Calculated properties

Compound; Symmetry; System; Theory; Remark; Result; experimental value
Ag₂BiTlSe₄; C2/m, monoclinic; -; PET-OMat-S (machine-learned potential); -; volume 24.5 Å3/atom; -
C₁₀H₁₂N₂; P-1, triclinic; -; B1WC; -; theoretical smallest direct gap 4.210 eV; -
Ag₈Ga; I4/mmm, tetragonal; -; GFN1-xTB (tight binding); -; lowest zone-centre optic mode frequency (negative when imaginary) 66.34 cm-1; -
Pb₄MgSeTe₄; I4/mmm, tetragonal; -; SevenNet-l3i5 (machine-learned potential); -; lowest zone-centre optic mode frequency (negative when imaginary) -150.6 cm-1; -
PtS; P42/mmc; +1.5% biaxial strain in the (001) plane, other dimensions held; DFT-LDA; -; lowest zone-centre optic mode frequency (negative when imaginary) 103.3 cm-1; -
Ta4Nb3; P6/mmm; -; r2SCAN-L; -; ΔHf 0.14 eV per atom; -
C₂₆H₁₀F₂N₄S₂; P-1, triclinic; at 2 GPa; DFT-LDA; -; CBM effective mass 1.02 mₑ; -
MnOsSe₂; P-4m2, tetragonal; -; DFT-LDA; -; orbital part of the moment on the most strongly magnetic element 0.099 μB; -
Sc2MnPt9; I4/mmm; I4/mmm order with 67% unlike pairs; r2SCAN+rVV10; "not the ground state; doubtful: it includes the strain energy of another functional's geometry"; ΔHf -0.90 eV per atom; -
Cr₂Pt₃Cu; P4/mmm, tetragonal; -; OFR2; -; magnetic moment 0.27 μB per atom; -
51R-SiC; R3m; -; DFT (r2SCAN); -; "a-axis length 3.078 Å; unit cell dimension c 128.4 Å; mass density 3.225 g/cc; average nearest-neighbor distance ⟨dNN⟩ 1.884 Å; shortest distance between silicon and a neighbouring atom 1.883 Å"; a = 3.073 Å (51R(1)), density 3.218 g/cm³ (51R, 300 K)
Pt₅NiAu₄; P4/mmm, tetragonal; -; DFT (PBEsol); -; theoretical energy band gap 0.00 eV; -
Co₅Al; Amm2, orthorhombic; spins ferromagnetic; DFT (PBEsol); -; magnetic moment 1.17 μB per atom; -
Cd₃Hg₃Se₅Te; C2/m, monoclinic; -; DFT (r2SCAN); -; average Cd-site bond length (6 nearest neighbors) 2.900 Å; -
Sc2GeCl2; R-3m; -; rev-vdW-DF2; -; density of electronic states g(E) within roughly 0.2 eV on either side of the Fermi level 0.254 states/eV per atom; -
CaMg₃La₂Ir₄; C222, orthorhombic; -; DFT (r2SCAN); -; ΔHf -0.46 eV per atom; -
CuAgB₂Se₄; I-4, tetragonal; +0.5% biaxial strain in the (001) plane; hybrid DFT (HSE06); -; "a-axis length 5.569 Å; unit cell dimension c 9.352 Å; mass density 5.827 g/cc; average nearest-neighbor distance ⟨dNN⟩ 2.193 Å; smallest first-neighbour distance of copper 2.487 Å; longest center-to-vertex distance in the Cu coordination polyhedron 2.487 Å"; -
CrBiSe2; R-3m; -; SevenNet-l3i5 (machine-learned potential); -; volume 24.7 Å3/atom; -
PdTe; P6₃mc, hexagonal; -; DFT (r2SCAN); -; ΔHf -0.16 eV per atom; PdTe (P63/mmc): formation enthalpy -9 kcal/mol (298 K)
SeS2; Pa-3; -; SCAN; -; density of electronic states g(E) within roughly 0.4 eV on either side of the Fermi level 0.335 states/eV per atom; -
Pt3Co3Al2; Pmmm; -; hybrid DFT (HSE06); -; "density of electronic states g(E) within roughly 0.2 eV on either side of the Fermi level 0.256 states/eV per atom; spin polarisation of the electronic states near the Fermi level -26.29 %; maximum spin magnetic moment on a single atom 1.994 μB"; -
MnRh₅Cu₂; I4/mmm, tetragonal; +1.6% biaxial strain in the (100) plane, other dimensions held; PET-OMat-S (machine-learned potential); -; "energy relative to the unstrained structure 8.161 meV/atom; direction-averaged in-plane stress σip (positive for tension) 6.121 GPa"; -
La₄Ti₃O₁₂; R-3, rhombohedral; at 3 GPa; DFT (PBEsol); -; volume 11.9 Å3/atom; La4Ti3O12 (R-3) at ambient pressure: volume 12.33 Å³/atom (diffraction)
Ag₂In₂STe₃; C2, monoclinic; at 1.5 GPa; HSEsol; -; theoretical energy band gap 1.02 eV; -
K₂SnBr₆; Fm-3m, cubic; on the lattice of K2SnCl6; SCAN; -; CBM effective mass 0.24 mₑ; -
SrPb₃Po₄; Pm-3m, cubic; -; PET-MAD-S 1.6 (machine-learned potential); -; B0 37 GPa; -
AlBN₂; P3m1, trigonal; +1.5% biaxial strain in the (0001) plane; DFT (PBEsol); without LO-TO splitting; top zone-centre optical mode 1016 cm-1; -
Mg₄Co; Ibam, orthorhombic; -; DFT (r2SCAN); doubtful; ΔHf 0.08 eV per atom; -
Hf₂NbCo₉; R-3m, rhombohedral; on the lattice of Hf2ZrCo9; DFT (r2SCAN); -; density of electronic states g(E) within roughly 0.4 eV on either side of the Fermi level 1.352 states/eV per atom; -
C₈H₆N₂O₂Te₄; P-1, triclinic; -; rVV10; -; ΔHf -0.01 eV per atom; -
Ag2ZnSnS3Te; Cm; +4.5% shear strain between [100] and [010]; hybrid DFT (HSE06); -; "average nearest-neighbor distance ⟨dNN⟩ 2.462 Å; smallest first-neighbour distance of silver 2.544 Å; longest center-to-vertex distance in the Ag coordination polyhedron 2.793 Å"; -
FePt₃Pd₃; Cm, monoclinic; on the lattice of FeCo3Pd3; hybrid DFT (HSE06); -; magnetic moment 0.81 μB per atom; -